Simulation summary

r2SCAN+rVV10 run on MnPSe3 (C2/m), sheet, 2 layers (remark: not the ground state) finished: ionization energy = 5.3 eV
r2SCAN run on ordered Sn0.25Ge0.75S1.5Se0.5 (P1) finished: density = 3.595 g/cm³, mean distance to the nearest neighbour = 2.264 Å, lattice constant a = 6.166 Å, lattice constant b = 6.274 Å, lattice constant c = 8.263 Å, mean distance from Sn to its 4 nearest neighbours = 2.449 Å
PW91 run on beta-mercury sulfide (F-43m), (110) slab, 8.3 Å film (remark: doubtful: it includes the strain energy of another functional's geometry) finished: surface energy = 0.2 J/m2
WC run on CaAu2Cd, (110) film, about 7 Å thick, with Mg for the outermost Ca (remark: doubtful) finished: density of states within about 0.2 eV of the Fermi level = 0.355 states/eV per atom
PBEsol+D3 run on BaSnF4 (P4/nmm), sheet, 1 layer (remark: doubtful: it includes the strain energy of another functional's geometry) finished: formation energy = -3.1 eV/atom
TASK run on ordered GaP0.5As0.5 (R3m) finished: computed widest gap near the Fermi level = 1.994 eV, computed gap between filled and empty levels = 1.994 eV; vs lab value: GaP0.5As0.5 (alloy, F-43m): band gap 2.0 eV (300 K)
PBE+D3(BJ) run on Cu4InAu3Sn4 (P4mm) finished: density of states within about 0.4 eV of the Fermi level = 0.337 states/eV per atom
PBE run on Ti6CN5 (C2/m), (010) slab, 9.0 Å film finished: computed band gap = 0.0 eV
LDA run on Ga4Al4P3N5 (I-42m) finished: density = 4.210 g/cm³, mean distance to the nearest neighbour = 2.016 Å, lattice constant a = 4.812 Å, lattice constant c = 18.73 Å, mean distance from P to its 4 nearest neighbours = 2.251 Å, mean distance from N to its 4 nearest neighbours = 1.970 Å
PBE run on GeSi9C2 (Pm), neutral Ge-on-C antisite (site 2 of 2), 24-atom cell, from the pure elements (remark: doubtful: it includes the strain energy of another functional's geometry) finished: formation energy = 0.9 eV
PBE run on ordered Ga0.2Al0.8N (R3m) (remark: doubtful: it includes the strain energy of another functional's geometry) finished: formation energy = -1.3 eV/atom
PET-OMat-S (machine-learned potential) run on Al5InGa2P2As6 (Pm) finished: formation energy = -0.4 eV/atom
PBE+D3(BJ) run on GeP (germanium phosphide) (C2/m), atomically thin sheet, 1 layer (remark: doubtful: the result may owe much to the strain of another method's geometry) finished: mean electron effective mass = 0.25 m_e
PET-OMAD-S (machine-learned potential) run on ordered In0.5Ga0.5Se0.25S0.75, atomically thin sheet finished: formation energy = -0.5 eV/atom
r2SCAN run on CaCrF4 (I4/mcm) finished: lattice constant a = 5.427 Å, lattice constant c = 10.60 Å; vs lab value: a = 5.45, c = 10.62 Å (KBrF4 type)
PBE+D3(BJ) run on tetragonal bismuth oxide iodide finished: computed widest gap near the Fermi level = 1.601 eV, computed gap between filled and empty levels = 1.601 eV; vs lab value: band gap 1.86 eV
LDA run on Al3PAs2 (I-4m2), (100) slab, 7.9 Å film finished: surface energy = 0.9 J/m2
HSE06@PBE run on rock salt strontium selenide (Fm-3m), (110) slab, 15.4 Å film finished: computed band gap = 2.8 eV; vs lab value: bulk SrSe (NaCl type, Fm-3m): band gap 3.81 eV (single crystal, 2 K, indirect, X conduction band to Gamma valence band)
PBEsol run on RuO2 (ruthenium(IV) oxide) (P4_2/mnm), P replacing O (P(O)), 1 in 16 finished: substitution energy = 3.4 eV
PBEsol run on CoSnO3 (R-3) (remark: doubtful) finished: density of states within about 0.4 eV of the Fermi level = 0.586 states/eV per atom, spin polarisation near the Fermi level = -98.32 %
MACE-MPA-0 (machine-learned potential) run on Ba2Sr2HfNbTi2O12 (P-4m2) (remark: doubtful: the cell and its end members may not have kept one structure) finished: energy of mixing from BaSrHfTiO6 and BaSrNbTiO6 in the P4/nmm structure = -12.39 meV/atom
PBEsol run on VSi5C6 (P-4m2), Sb replacing Si (Sb(Si)) (site 3 of 3), 20% Sb finished: density of states within about 0.4 eV of the Fermi level = 0.326 states/eV per atom
PBE run on CaCdZn (Ima2), (010) surface, 4.0 Å film finished: surface energy = 0.7 J/m2
PBE+D3(BJ) run on LiAgF4 (P2_1/c), (001) slab, 4.0 Å film finished: electron affinity = 6.8 eV
PBEsol run on CoNiGe2Si2 (R3m), (11-20) slab, 5.8 Å film finished: computed band gap = 0.0 eV
LDA run on M'-yttrium tantalate, (010) slab, 16.6 Å film (remark: doubtful: it includes the strain energy of another functional's geometry) finished: surface energy = 1.0 J/m2
MACE-MPA-0 (machine-learned potential) run on α-Zr (P63/mmc), (0001) surface, 15.4 Å film finished: surface energy = 1.5 J/m2; vs lab value: Zr (α (hcp), P63/mmc): mean surface energy 1.9 J/m²
SevenNet-l3i5 (machine-learned potential) run on ScZnAlO4 (R3m) finished: lowest optical phonon at the zone centre (negative if imaginary) = 107.8 cm⁻¹
LDA run on beta-GaAlO3, neutral vacancy on the O sublattice (V(O)) (next to 3 Al and 1 Ga), 30-atom cell finished: mean outward shift of the defect site's first shell of neighbours = -0.025 Å, largest shift of a host atom = 0.370 Å
AM05 run on TlTiPSe5 (C2/m) finished: hole mass (harmonic mean over directions) = 1.000 m_e
r2SCAN run on GeCrTe3 (R-3), sheet, 1 layer finished: ionization energy = 5.0 eV
Tersoff (force field) run on 2H-silicon finished: volume = 20 Å³/atom; vs lab value: Si (Fd-3m): volume 20.02 Å³/atom (298 K, diffraction)